Simulation summary

monoclinic Sn3SeTe2 in C2/c, biaxial ε_∥ = -2.4%, (001) plane by r2SCAN meta-GGA → length of lattice vector a 7.448 Å, cell length b 13.02 Å, cell parameter along the c axis 7.827 Å, density 6.382 g/cm3, mean NN distance 3.050 Å, shortest Sn–X distance (X in the first shell) 3.011 Å
monoclinic CuNbO3 in C2/m by HSE06 hybrid DFT → length of lattice vector a 9.541 Å, cell length b 8.534 Å, cell parameter along the c axis 6.881 Å, density 4.850 g/cm3, mean NN distance 1.841 Å, conventional unit cell angle β 88.33 degrees [experiment: a = 9.499, b = 8.439, c = 6.768 Å (powder X-ray diffraction, on the paper's own axes)]
trigonal Li14Mn2O9 in P-3, biaxial ε_∥ = +3%, (0001) plane by HSE06 hybrid DFT → length of lattice vector a 5.972 Å, cell parameter along the c axis 7.811 Å, density 2.416 g/cm3, mean NN distance 1.914 Å, shortest O–X distance (X in the first shell) 1.880 Å, maximum distance from O to its first-shell neighbors 2.226 Å
wolframite-type InVO4 in P2/c, biaxial ε_∥ = +1%, (100) plane by r2SCAN meta-GGA → length of lattice vector a 4.699 Å, cell length b 5.692 Å, cell parameter along the c axis 5.002 Å, density 5.707 g/cm3, mean NN distance 1.843 Å, shortest In–X distance (X in the first shell) 2.091 Å [experiment: unstrained InVO4 (phase not stated): density = 4.61 g/cm³ (crystalline phase)]
monoclinic Nb2Mo5 in C2/m, biaxial ε_∥ = +3%, (001) plane by r2SCAN meta-GGA → length of lattice vector a 10.41 Å, cell length b 3.285 Å, cell parameter along the c axis 6.954 Å, density 9.375 g/cm3, mean NN distance 2.737 Å, shortest Mo–X distance (X in the first shell) 2.728 Å
hexagonal WNiP in P-62m by r2SCAN meta-GGA → length of lattice vector a 5.790 Å, cell parameter along the c axis 3.770 Å, density 12.45 g/cm3, mean NN distance 2.288 Å, shortest W–X distance (X in the first shell) 2.400 Å, maximum distance from W to its first-shell neighbors 3.019 Å
triclinic C10H12Br2CuN4O2 in P-1, under 1 GPa by r²SCAN+D3(BJ) → length of lattice vector a 3.783 Å, cell length b 7.254 Å, cell parameter along the c axis 11.34 Å, density 2.399 g/cm3, mean NN distance 1.261 Å, shortest Cu–X distance (X in the first shell) 2.006 Å [experiment: C10H12Br2CuN4O2 (P-1): a = 3.926, b = 7.471, c = 11.568 Å (single crystal, 123 K, single-crystal X-ray diffraction, on the paper's own axes)]
rhombohedral C6H18Cr2N12 in R-3 by r²SCAN+rVV10 → length of lattice vector a 11.06 Å, cell parameter along the c axis 10.77 Å, density 1.583 g/cm3, mean NN distance 1.121 Å, shortest C–X distance (X in the first shell) 1.163 Å, maximum distance from C to its first-shell neighbors 1.163 Å
orthorhombic YGe3 in Cmcm, under 4 GPa by r2SCAN meta-GGA → length of lattice vector a 3.949 Å, cell length b 20.75 Å, cell parameter along the c axis 3.855 Å, density 6.450 g/cm3, mean NN distance 2.576 Å, shortest Y–X distance (X in the first shell) 2.915 Å
tetragonal CaMgSb in I4/mmm by DFT (PBEsol) → length of lattice vector a 4.420 Å, cell parameter along the c axis 16.01 Å, density 3.951 g/cm3, mean NN distance 3.103 Å
orthorhombic SrO2 in Pnma, biaxial ε_∥ = +0.8%, (001) plane by DFT (PBEsol) → length of lattice vector a 8.247 Å, cell length b 4.907 Å, cell parameter along the c axis 5.093 Å, density 3.855 g/cm3, mean NN distance 1.819 Å, shortest O–X distance (X in the first shell) 1.487 Å [experiment: unstrained SrO2 (tetragonal, I4/mmm): density = 4.78 g/cm³ (298 K)]
monoclinic Zr2WTiTe8 in C2/m, biaxial ε_∥ = -3%, (100) plane by r²SCAN+rVV10 → length of lattice vector a 13.83 Å, cell length b 7.408 Å, cell parameter along the c axis 6.395 Å, density 7.274 g/cm3, mean NN distance 2.781 Å, shortest Zr–X distance (X in the first shell) 2.839 Å
rhombohedral Fe3C in R-3c, magnetic configuration: parallel by DFT (PBEsol) → length of lattice vector a 4.559 Å, cell parameter along the c axis 12.81 Å, density 7.758 g/cm3, mean NN distance 1.884 Å [experiment: Fe3C (Pnma): density = 7694 kg/m³, or 7.694 g/cm³ (298 K)]
cubic Cr4CoGaS8 in F-43m by DFT (PBEsol) (remark: doubtful) → length of lattice vector a 9.709 Å, density 4.305 g/cm3, mean NN distance 2.256 Å
monoclinic BaZnIn in C2/m by r2SCAN meta-GGA → length of lattice vector a 11.63 Å, cell length b 5.035 Å, cell parameter along the c axis 8.360 Å, density 5.966 g/cm3, mean NN distance 3.051 Å, conventional unit cell angle β 133.8 degrees
Ta3In2 in R-3m, at 2 GPa by r2SCAN meta-GGA → length of lattice vector a 4.802 Å, cell parameter along the c axis 14.26 Å, density 13.51 g/cm3, mean NN distance 2.773 Å, mean bond length between the Ta site and its 14 nearest neighbours 3.105 Å